DFT results

Q: What does DFT-PBEsol give for monoclinic Ti2Pt2S7Te (Cm)?
A: The polycrystalline shear modulus in the Voigt-Reuss-Hill approximation is 26.78 GPa, the E_VRH is 68.10 GPa, the Γ-point frequency of the computational cell's topmost phonon branch is 420.5 1/cm, the ν (Hill average) is 0.271, the longitudinal acoustic velocity (polycrystalline average) is 3.771 km s⁻¹ and the transverse sound velocity vt of the polycrystalline aggregate is 2.112 km s⁻¹.

Experiment gives unstrained SiO2 (P3221) a volume of 12.56 Å³/atom (diffraction).
Q: What does Tersoff (force field) give for α-quartz silica (+1% uniaxial strain along [0001])?
A: The mean atomic volume is 13.8 Å3/atom.

Task: estimate the DFT-PBEsol result for triclinic K2I2BrCl (P1).
Answer: Γ-point frequency of the computational cell's topmost phonon branch 188.5 1/cm

Task: estimate the PET-MAD-S 1.6 (machine-learned potential) result for Au8SF6 (R-3).
Answer: incompressibility 88 GPa

Task: estimate the PET-OMAD-S (machine-learned potential) result for hexagonal Ti2CuPdGa2 (P-6m2).
Answer: mean atomic volume 14.5 Å3/atom

Task: estimate the DFT-PBEsol result for rhombohedral Ta5Mo2 (R-3m).
Answer: softest optical mode frequency at q = 0 (negative if unstable) 111.7 1/cm

Task: estimate the DFT-PBEsol result for HfZrO (P3m1) (+2.4% shear strain between [0001] and [1-100]).
Answer: average DOS within approximately ±0.2 eV of the Fermi level 0.296 states/eV per atom, mean Fermi speed 5.133 10⁵ m/s, polarization-averaged intraband plasma energy 4.042 eV, directionally averaged resistivity–mean free path product 17.89 10⁻¹⁶ Ω m², E(ε) − E(0) 2.782 meV atom⁻¹ and τ 2.394 GPa

Task: estimate the SevenNet-l3i5 (machine-learned potential) result for tetragonal silver lanthanum molybdate (I-4) (+1.5% biaxial strain in the (001) plane).
Answer: mean atomic volume 14.7 Å3/atom